tetragonal ordered Mg₀.₅Hg₀.₁₂₅Zn₀.₃₇₅Te (P4̄, No. 81), wavelength: 355, thickness: 2000, diameter: 80, bias: 5, gap: HSE06, bands: semilocal by AMSET (on r2SCAN's bands) → μn (photodiode) 173.1 cm2/V·s, hole mobility in the photodiode 28.9 cm2/V·s
tetragonal VWO₄ (P4̄2₁m, No. 113) by r2SCAN+U → heat of formation -2.32 eV atom⁻¹
rhombohedral LuSn₄ (R3̄m, No. 166) by r²SCAN → V/N 31.8 Å³/atom
TaAlSi (Cmcm), (151) surface by r²SCAN → E_surf 1.78 J m⁻²
Cu3Nb2O8 (P-1) by r2SCAN+U → magnetic moment per atom 0.00 μ_B/atom
hexagonal CrB₂ (chromium diboride) (P6₃/mmc, No. 194) by r²SCAN → elastic shear modulus 252 GPa, Young modulus 585 GPa; vs observed: CrB2 (P6/mmm): shear modulus 175 GPa (single crystal, 300 K, rectangular parallelepiped resonance), Young's modulus 540 GPa
InSn4Bi4Sb3 (P3m1) by r2SCAN+rVV10, for the best-conducting or the mean polarisation (remark: above a zero of ε1 at 0.44 eV that is too damped to count) → lowest plasmon energy for the electric field along the most conductive direction or averaged over directions 14.21 eV
lutetium aluminum garnet (Lu₃Al₅O₁₂) by PBE0, of the electrons alone, at long wavelengths → n_max − n_min 0.000, n 1.819; vs observed: refractive index 1.8423 (at 589 nm)
trigonal Be₄GeTe₅ (P3m1, No. 156) by r2SCAN+rVV10 → V/N 23.4 Å³/atom
tetragonal ordered Mg₀.₅Zn₀.₅S (I4̄2d, No. 122), temperature: 300 by Boltzmann equation in the hybrid HSE06 → average κL at 300 K (HSE06, BTE) 14.70 W m-1 K-1, phonon thermal conductivity κph at 300 K in the direction of poorest heat conduction, calculated with HSE06 14.3 W m-1 K-1, anisotropy factor κ_lat(max)/κ_lat(min) at T = 300 K from the BTE with the HSE06 hybrid functional 1.08, mean relative phonon linewidth at 300 K (BTE, HSE06) 0.97 %, HSE06 BTE fraction of phonon thermal conductivity arising from intermode tunneling at 300 K 1.35 %
tetragonal CuZn₄O₅ (I4̄, No. 82) by r2SCAN+U → bulk modulus B 137 GPa
cubic Ba₂HfNbO₆ (Fm3̄m, No. 225), start: r²SCAN by G0W0@r2SCAN → G_0W_0(r²SCAN) QP spectral weight Z at the Fermi energy 0.58, reduction in band dispersion at EF by G₀W₀ corrections to r²SCAN 9 %, r2SCAN+G0W0 occupied QP bandwidth 0.55 eV